DFT results

When CaSnZn (P63mc) is measured, a = 4.621, c = 7.643 Å. CaSnZn (P63mc) was studied in DFT-r2SCAN, where its length of lattice vector a equals 4.644 Å and its c-axis lattice parameter equals 7.581 Å.

Within DFT-PBEsol, layered hexagonal AlN alloyed with In (16.7% of the cation sublattice), flat layers imposed (in-plane lattice fixed to that of wurtzite (0001) at 0% biaxial strain, one Al40In8N48 special quasirandom structure) (remark: not checked against measurements) is found to have a unit-cell dimension a of 3.179 Å and a c-axis lattice parameter of 4.658 Å.

In the lab, Si3N4 (P63/m) shows a = 7.61, c = 2.92 Å (β). β-Si3N4 (P63/m) was studied in DFT-r2SCAN, where its length of lattice vector a equals 7.605 Å and its c-axis lattice parameter equals 2.906 Å.

Within DFT (LDA), w-AlN with Be at 12.5% of the metal sites and charge-balancing vacancies at 4.17% of the N sites (stress-free, Al42Be6N46 SQS supercell, one configuration) (remark: not checked against measurements) is found to have a unit-cell dimension a of 3.074 Å and a c-axis lattice parameter of 4.906 Å.

Within DFT-PBEsol, lithium- and yttrium-codoped wurtzite ZnO, with 4.17% and 4.17% of cation sites occupied, respectively (stress-free, Zn44Li2Y2O48 SQS supercell, one configuration) (remark: not checked against measurements) is found to have a unit-cell dimension a of 3.251 Å and a c-axis lattice parameter of 5.204 Å.

polar orthorhombic (Pca21) HfO2 with Ce on 6.25% of the cation sites, with the dopants filling adjacent cation planes in turn, normal to the polar phase's c axis (stress-free, Hf30Ce2O64 cell) was studied in DFT-PBEsol, where its unit-cell dimension a equals 5.248 Å, its unit-cell dimension along the b axis equals 5.047 Å and its c-axis lattice parameter equals 5.069 Å.

Ruddlesden-Popper Sr2TiO4 with 2 Pb for Sr in 4 formula units (lowest arrangement found, stress-free, space group P-1, the ideal Ruddlesden-Popper cell's axes a ≤ b) was studied in DFT (LDA) (remark: not checked against measurements), where its length of lattice vector a equals 3.840 Å, its length of lattice vector b equals 3.857 Å, its c-axis lattice constant equals 12.460 Å, its V/f.u. equals 92.26 Å^3, its mean interoctahedral B–X–B bond angle equals 176.0 ° and its largest departure of a unit-cell angle from 90° equals 1.4 °.

Within HSE06 (as a correction to r2SCAN forces), GaInO4Zn (R3m) (modeled as an ordered crystal) is found to have a length of lattice vector a of 3.313 Å and a c-axis lattice parameter of 25.837 Å.